| Crystal | Space group | Theory | Result | lab value |
|---|---|---|---|---|
| CoCuAl2 | #123 | PBEsol | formation energy -0.40 eV per atom | - |
| LaGaO3 | #194 | r²SCANh | volume 14.1 Å³ per atom | LaGaO3 (Pnma): volume = 11.78 Å³/atom (diffraction) |